Computed values

compound  symmetry  system  functional  remark  result  measured
Zr5N2  C2/c  -  r²SCAN  -  net spin moment 0.00 Bohr magnetons per atom  -
monoclinic Hg2Se3Zn(101)  Cc  -  r2SCAN+rVV10  -  γ_surf 0.38 J/m^2  -
hexagonal dicobalt germanide  P6_3/mmc  -  r²SCAN  -  calculated density 9.16 g cm⁻³; decomposition energy (negative if stable) 138 meV per atom; cohesive energy (E_coh) 4.38 eV atom⁻¹; density of states at the Fermi level 0.62 per eV per atom  density = 8.91 g/cm³ (hexagonal, theoretical)
LiErSn  P63mc  -  r²SCAN  4f moments left out  net spin moment 0.00 Bohr magnetons per atom  -
trigonal Co2Ga3  P-3m1  -  r²SCAN  -  calculated density 8.06 g cm⁻³; decomposition energy (negative if stable) 33 meV per atom; cohesive energy (E_coh) 3.76 eV atom⁻¹; density of states at the Fermi level 0.62 per eV per atom  -
hexagonal Hg3Li  P6_3/mmc  -  r²SCAN  -  net spin moment 0.00 Bohr magnetons per atom  -
Pb3O4  Pbam  -  r²SCAN  -  lattice thermal conductivity along the most conductive direction at room temperature (BTE, r2SCAN) 2.99 W/(m·K)  -
monoclinic AsGeMo  C2/m  -  r²SCAN  -  elastic shear modulus 102 GPa; Young modulus 250 GPa  -
tetragonal AgGaS3Zn  I-42d  -  r²SCAN  -  net spin moment 0.00 Bohr magnetons per atom  -
rhombohedral Pt3Se4  R-3m  -  r2SCAN+D4, from the optical spectrum  -  free-carrier plasma frequency ω_p 3.83 eV  -
tetragonal spinel cobalt manganite  -  -  Boltzmann equation in r2SCAN+U  without scattering by spins  κ_lat anisotropy ratio (max/min) at room temperature from BTE calculations using r2SCAN with a Hubbard U correction 1.62; r2SCAN+U BTE phonon thermal conductivity κ_ph in the direction of poorest heat conduction at room temperature 13.91 W/(m·K); average κ_lat (r2SCAN+U, 300 K) 19.65 W/(m·K)  -
hexagonal InN2Zr3  P6_3/mmc  -  r²SCAN  -  ρλ product 22.1 10⁻¹⁶ Ω m²; (ρλ)_min (best transport axis) 21.1 10⁻¹⁶ Ω m²; ρλ figure of merit along the least favorable axis 24.6 10⁻¹⁶ Ω m²; current spin polarization P (majority minus minority) 0.00 %  -
3R-molybdenum ditelluride  R3m  -  r2SCAN+rVV10  -  E_f -0.30 eV atom⁻¹  MoTe2 (P21/m): formation enthalpy = -84 kJ/mol, or -0.2902 eV/atom (powder, 298.15 K, quoted from O'Hare and Hope)
hexagonal K3O7ScSi2  P6_3/mmc  -  PBE0  -  net spin moment 0.00 Bohr magnetons per atom  -
orthorhombic Ca3PbS4  Pmmm  -  an optimally tuned hybrid with spin-orbit coupling  -  theoretical bandgap energy 2.41 eV  -
orthorhombic AuKSe  Cmcm  -  HSE06  -  theoretical minimum direct energy gap 3.15 eV  -
rhombohedral F6IrMg  R-3  -  r²SCAN  -  elastic shear modulus 29 GPa; Young modulus 66 GPa  -
rock-salt HfN  Fm-3m  (100) surface  PBEsol  -  γ_surf 1.71 J/m^2  -
orthorhombic Hf3NZn(130)  Cmcm  -  r²SCAN  -  electron work function 3.91 eV  -
triclinic AsNiO3  P1  -  r2SCAN+DMFT at 600 K with no U on the anions  -  DMFT absorption onset (α = 5 μm⁻¹) in the insulating state 3.8 eV; α_sol (200 nm insulator film, DMFT) 1 %; α(633 nm) from DMFT 0.0 per μm; DMFT-calculated reflectivity R at λ = 633 nm 12 %; paramagnetic band gap in the DMFT optical calculation 3.5 eV  -
monoclinic cobalt dioxide  C2/m  -  PBEsol+DMFT at 600 K with no U on the anions  as a metal, which may be false  DMFT-calculated visible light transmission (VLT) through a 10 nm metal layer 38 %; conductivity spectral weight from 0 to 0.5 eV in DMFT, normalised to its band-theory value 87 %; α_sol (flat metal surface, DMFT) 60 %; α(633 nm) from DMFT 37.1 per μm; DMFT-calculated reflectivity R at λ = 633 nm 39 %; paramagnetic band gap in the DMFT optical calculation 0.0 eV  -
orthorhombic C3Nb2Zr  Immm  -  r²SCAN  -  spectral bandwidth of optical hyperbolicity 0.00 eV; chroma C* 7; lightness index L* 63; a* (CIE 1976 L*a*b*) 7; b* -1; smallest eigenvalue of the plasma frequency tensor 5.52 eV  -
orthorhombic NSiTa3  Cmcm  -  Eliashberg theory (on r2SCAN's linear response, with PBEsol's spin-orbit correction)  -  coherence length ξ of the defect-free superconductor from r2SCAN, with any correction for spin-orbit interaction 184 nm; electron–phonon coupling constant times mean square phonon energy (r2SCAN, including any spin–orbit correction) 469 meV²; ω_log (r2SCAN, with any SOC correction) 19.2 meV  -
orthorhombic AsNa2Te2  P2_12_12_1  -  r2SCAN+rVV10  -  net spin moment 0.00 Bohr magnetons per atom  -
hexagonal Hf2NZn  P6_3/mmc  -  r2SCAN+rVV10  -  volume 15.4 Å³ per atom  -
BaAu2Sn2  P4/nmm  -  r2SCAN+rVV10  -  calculated density 9.89 g cm⁻³; decomposition energy (negative if stable) -41 meV per atom; cohesive energy (E_coh) 4.01 eV atom⁻¹; density of states at the Fermi level 0.41 per eV per atom  -
tetragonal AgAlCdHgS4  I-4  -  r2SCAN+rVV10  -  net spin moment 0.00 Bohr magnetons per atom  -
cubic trisodium oxybromide  Pm-3m  -  r²SCAN  -  elastic shear modulus 25 GPa; Young modulus 62 GPa  -
tetragonal Mn6PtRh  P4/mmm  -  r²SCAN  -  net spin moment 0.89 Bohr magnetons per atom  -
monoclinic Sc3Se4  C2/m  -  r2SCAN+rVV10, for the best-conducting or the mean polarisation  -  lowest plasmon resonance energy (max-conductivity or avg. polarization) 1.14 eV  -
MgZn7Te8  F-43m  -  r2SCAN+rVV10  -  net spin moment 0.00 Bohr magnetons per atom  -
tetragonal BeCd4Te5  I-4  -  r2SCAN+rVV10  -  volume 31.7 Å³ per atom  -